First-principles data

Formula, Symmetry, System, Theory, Remark, Result, experimental value
V2HfTa2C5, Immm, -, PET-OMAD-S (machine-learned potential), -, G_VRH 168.2 GPa; VRH Young's modulus 420.4 GPa; ν_H 0.250; polycrystalline P-wave velocity 6.690 km/s; aggregate shear-wave velocity V_S 3.864 km/s; Debye temperature from elastic constants 586.0 K, -
InGa2N3(010) slab, Imm2, t_film = 10.0 Å, DFT-PBE, -, VBM depth below vacuum 5.83 eV, -
Ga2TeSe, P3m1, -, PBE+D3, -, calculated band-gap energy 0.30 eV, "GaTe0.5Se0.5 (alloy, monoclinic, C2/m): band gap = 1.8 eV (nanostructure, photoluminescence)"
Mo4Se3Te5, Pm, -, r2SCAN+D3(BJ), -, unit-cell edge length a 6.162 Å; b-axis lattice constant 3.418 Å; lattice parameter c 13.59 Å; angle β between the conventional lattice vectors a and c 92.56 deg, -
zinc-blende GaP, F-43m, "(110) surface, 9.6 Å film", SCAN, -, VBM depth below vacuum 5.59 eV, ionisation energy = 5.95 eV ((110) face)
SnSi3C4, P-43m, "aluminum incorporated on the tin sublattice (Al_Sn), 1/4 substitution", PET-OMat-S (machine-learned potential), -, ΔE_sub -1.44 eV, -
L12 MnPt3(111) slab, Pm-3m, t_film = 8.9 Å, DFT (LDA), -, work function 5.62 eV, -
Al3InB2N6, P1, -, DFT-PBEsol, -, calculated band-gap energy 3.14 eV, -
rock-salt LaAs, Fm-3m, "(001) surface, 15.5 Å film", DFT-PBE, -, mean nearest-neighbor separation 3.053 Å; extent of the slab's atomic coordinates along the surface normal 12.35 Å; shortest interatomic distance 3.006 Å, -
MoSeTe, P63mc, "neutral Se vacancy, 24-atom cell, from the pure elements", PET-MAD-S 1.6 (machine-learned potential), doubtful: it includes the strain energy of another functional's geometry, defect formation energy 3.19 eV, -
MnNiP(010) slab, Pnma, t_film = 3.4 Å, DFT-PBE, -, surface energy σ 1.62 J m⁻², -
O1-NiO2, P-3m1, "neutral nickel monovacancy (V_Ni), -0.5% biaxial strain in the (0001) plane, 27-atom supercell", PBE+D3(BJ), -, net μ_spin per cell 3.998 μB; largest atomic spin magnetic moment 0.459 μB, -
CaSn3Ta4O14, R-3m, -, DFT (LDA), doubtful, hole effective mass m_h* harmonically averaged over directions 0.832 m_e, -
Ga2AlAs3, I-4m2, "magnesium incorporated on the aluminum sublattice (Mg_Al), 1/5 substitution", DFT-PBE, -, ΔE_sub 0.74 eV, -
stannite Cu2CdGeSe4(100) slab, I-42m, t_film = 5.7 Å, DFT-PBEsol, -, mean nearest-neighbor separation 2.329 Å; extent of the slab's atomic coordinates along the surface normal 5.769 Å; shortest interatomic distance 2.285 Å, -
Al2O3, R-3, -, HSE06@PBE, -, calculated band-gap energy 7.75 eV, "Al2O3 (R-3c): band gap = 9.57 eV (at an unstated temperature, by vacuum ultraviolet spectroscopy)"